DFT results

According to PET-OMat-S (machine-learned potential), CdSc₂Mg (space group P4/mmm, no. 123) has a Hill shear modulus of 28.68 GPa, an aggregate Young's modulus Y (VRH) of 73.59 GPa, an elastic stiffness c11 of 109.1 GPa, an elastic stiffness c12 of 7.03 GPa, an elastic stiffness c13 of 51.43 GPa and an elastic stiffness c33 of 71.13 GPa. At the PET-OMAD-S (machine-learned potential) level, Hf₂TiCN₂ (space group I4mm, no. 107) shows a Hill shear modulus of 166.0 GPa, an aggregate Young's modulus Y (VRH) of 406.7 GPa, an elastic stiffness c11 of 458.6 GPa, an elastic stiffness c12 of 181.3 GPa, an elastic stiffness c13 of 96.60 GPa and an elastic stiffness c33 of 554.0 GPa. According to SevenNet-0 (machine-learned potential), Zn3CdO2Se2 (space group C2) has a Hill shear modulus of 22.27 GPa, an aggregate Young's modulus Y (VRH) of 60.53 GPa, a largest normal-mode wavenumber at the simulation cell's Brillouin-zone center of 398.8 cm⁻¹, a ν_VRH of 0.359, a polycrystalline longitudinal sound velocity of 4.262 km/s and a shear sound speed (polycrystalline) of 1.997 km/s. At the PBEsol level, AgInCl3Br (space group P1) shows a Hill shear modulus of 2.34 GPa, an aggregate Young's modulus Y (VRH) of 5.97 GPa, a ν_VRH of 0.278, a polycrystalline longitudinal sound velocity of 1.452 km/s and a shear sound speed (polycrystalline) of 0.804 km/s. According to PBEsol, Sn₂TiBa₃O₉ (space group P3̄m1, no. 164) has a Hill shear modulus of 101.1 GPa, an aggregate Young's modulus Y (VRH) of 250.7 GPa, an elastic stiffness c11 of 296.8 GPa, an elastic stiffness c12 of 94.13 GPa and an elastic stiffness c13 of 92.04 GPa. According to PET-OMat-S (machine-learned potential), AuAlSr₂ (space group Amm2, no. 38) has a Hill shear modulus of 9.76 GPa, an aggregate Young's modulus Y (VRH) of 26.55 GPa, a ν_VRH of 0.361, a polycrystalline longitudinal sound velocity of 2.939 km/s, a shear sound speed (polycrystalline) of 1.372 km/s and a Debye temperature derived from elastic moduli of 144.9 K. At the r2SCAN level, β-GaN (at 12 GPa) (remark: doubtful: the result may have an error that comes from the set-up or the analysis) shows a Hill shear modulus of 111.6 GPa, an aggregate Young's modulus Y (VRH) of 289.8 GPa, an elastic stiffness c11 of 324.6 GPa, an elastic stiffness c12 of 197.1 GPa and an elastic stiffness c44 of 162.3 GPa. As measured, GaN (F-43m) has a Young's modulus of 293 GPa (film, Berkovich nanoindentation), a C12 of 149 GPa (film, 515 nm, 295 K, surface Brillouin scattering) and a C44 of 157.7 GPa (film, 515 nm, 295 K, surface Brillouin scattering). As measured, GaN (F-43m) at ambient pressure has a C11 of 285 GPa (4.7 K, picosecond acoustics). As measured, GaN (P63mc) at ambient pressure has a shear modulus of 123 GPa (isotropic average of measured elastic constants). According to PET-MAD-S 1.6 (machine-learned potential), NaBa2TlI6 (space group R3) has a Hill shear modulus of 2.35 GPa, an aggregate Young's modulus Y (VRH) of 6.65 GPa, an elastic stiffness c11 of 15.76 GPa, an elastic stiffness c12 of 13.33 GPa, an elastic stiffness c13 of 11.70 GPa and an elastic stiffness c33 of 16.04 GPa.